compound, symmetry, system, theory, result, experimental value
InS (indium monosulfide), "P63/mmc, #194", "Pb atom occupying an In lattice site (Pb_{In}), 1 in 16", PBE+D3(BJ), length of lattice vector a 3.892 Å; unit-cell parameter c 16.22 Å; average distance from the dopant site to its 4 nearest neighbors 2.768 Å; atomic volume change ΔΩ/Ω0 1.417 %, -
Cs3RbF4, Pm-3m, "K substituting for Rb, 1 in 4", PBEsol, length of lattice vector a 5.872 Å; average distance from the dopant site to its 6 nearest neighbors 2.859 Å; atomic volume change ΔΩ/Ω0 -0.637 %, -
In3AsSb2, "P3m1, #156", "Pb atom occupying an In lattice site (Pb_{In}) (next to 3 As and 1 Sb), 8.33% Pb", PBEsol, length of lattice vector a 4.549 Å; unit-cell parameter c 11.05 Å; average distance from the dopant site to its 4 nearest neighbors 2.867 Å; atomic volume change ΔΩ/Ω0 1.547 %, -
K2PdC2, P-3m1, -, PBE, length of lattice vector a 5.166 Å; unit-cell parameter c 5.285 Å; density 2.837 g/cm3; avg. NN distance rNN 2.122 Å; closest atom–atom distance 1.272 Å, "a = 5.109 Å (295 K, synchrotron powder diffraction)"
TiGeO4, "Cmmm, #65", -, PBE, length of lattice vector a 6.478 Å; lattice parameter b 6.505 Å; unit-cell parameter c 2.920 Å, -
MnZnO3, "R32, #155", "Pr atom occupying a Mn lattice site (Pr_{Mn}), 1 in 8", PBEsol, length of lattice vector a 5.073 Å; unit-cell parameter c 13.34 Å; average distance from the dopant site to its 6 nearest neighbors 2.207 Å; atomic volume change ΔΩ/Ω0 3.778 %, -
Sn2Pb3Si3, "P3m1, #156", "P atom occupying a Si lattice site (P_{Si}) (site 1 of 3), 16.7% P", LDA, length of lattice vector a 4.403 Å; unit-cell parameter c 14.26 Å; average distance from the dopant site to its 4 nearest neighbors 2.591 Å; atomic volume change ΔΩ/Ω0 0.601 %, -
SiGeN2O, "P21, #4", "As atom occupying an O lattice site (As_{O}), 25% As", r2SCAN, length of lattice vector a 5.546 Å; lattice parameter b 4.963 Å; unit-cell parameter c 5.561 Å; average distance from the dopant site to its 2 nearest neighbors 2.337 Å; atomic volume change ΔΩ/Ω0 4.295 %, -